First-principles data

Task: estimate the MACE-MPA-0 (machine-learned potential) result for monoclinic AgGaO8Se2 [C2/m, no. 12].
Answer: volume per atom 15.1 Å3/atom

Q: What does BEEF-vdW give for orthorhombic NbRu5 [Cmmm, no. 65]?
A: The volume per atom is 14.6 Å3/atom.

Q: What does PBEsol give for rhombohedral Mg3O7Zn4 [R3m, no. 160] (+1% isotropic strain within the (0001) plane)?
A: The volume per atom is 12.0 Å3/atom.

Q: What does PBEsol give for orthorhombic BeMgSe2 [Pmc21, no. 26]?
A: The volume per atom is 21.2 Å3/atom.

Task: estimate the PET-OMat-S (machine-learned potential) result for cubic GdInPd2 [Fm-3m, no. 225] (+1% isotropic strain within the (001) plane).
Answer: volume per atom 20.2 Å3/atom
Measurements on unstrained GdInPd2 (Fm-3m) find a volume of 19.27 Å³/atom (diffraction).

Task: estimate the HISS result for tetragonal PdRu5Si4Ta2 [I4/mmm, no. 139].
Answer: volume per atom 13.4 Å3/atom

Q: What does r2SCAN+D3(BJ) give for monoclinic S2Se6Sn2TiZr [Cm, no. 8]?
A: The volume per atom is 24.3 Å3/atom.

Task: estimate the BLYP result for trigonal H6K2NaRh [P-3m1, no. 164].
Answer: volume per atom 17.9 Å3/atom

Q: What does PBEsol give for ZnGePAs [Cc]?
A: The volume per atom is 21.0 Å3/atom.

Q: What does SevenNet-l3i5 (machine-learned potential) give for orthorhombic Ta5V [Cmmm, no. 65] (+2.25% isotropic strain within the (010) plane)?
A: The volume per atom is 17.8 Å3/atom.

Task: estimate the MS-B86bl result for CsTaN2 [I-42d].
Answer: volume per atom 22.1 Å3/atom

Task: estimate the HSE06 result for antiperovskite OSnSr3 [Pm-3m, no. 221].
Answer: volume per atom 27.3 Å3/atom